{"formula": "CaHgI2", "sg": "R-3m", "case": "+4.5% biaxial strain in the (11-20) plane", "xc": "DFT (PBEsol)", "average volume per atom [Å³/atom]": 43.1}
{"formula": "rhombohedral Ba2MgB2O6", "sg": "R-3m", "observed": "volume = 12.38 Å³/atom (diffraction)", "xc": "PET-OMAD-S (machine-learned potential)", "average volume per atom [Å³/atom]": 12.3}
{"formula": "monoclinic InPbI2Br", "sg": "Cm", "xc": "r2SCAN+rVV10", "average volume per atom [Å³/atom]": 39.2}
{"formula": "orthorhombic Li4CuNBrCl", "sg": "Imm2", "xc": "DFT (r2SCAN)", "average volume per atom [Å³/atom]": 16.4}
{"formula": "orthorhombic sodium metaborate", "sg": "Cmc2_1", "observed": "NaBO2 (R-3c): volume = 11.08 Å³/atom (diffraction)", "xc": "PET-OMat-S+D3(BJ) (machine-learned potential)", "remark": "doubtful: it relaxed to a cell whose proportions differ from the given one's by over 8%", "average volume per atom [Å³/atom]": 12.7}
{"formula": "rhombohedral MgZrN2 (magnesium zirconium nitride)", "sg": "R-3m", "xc": "DFT (r2SCAN)", "average volume per atom [Å³/atom]": 11.5}
{"formula": "tetragonal Cu2InAlS4 (copper indium aluminum sulfide)", "sg": "I-42m", "xc": "hybrid DFT (HSE06)", "average volume per atom [Å³/atom]": 20.0}
{"formula": "tetragonal intermetallic VCoGa2", "sg": "P4/mmm", "xc": "hybrid DFT (HSE06)", "average volume per atom [Å³/atom]": 12.6}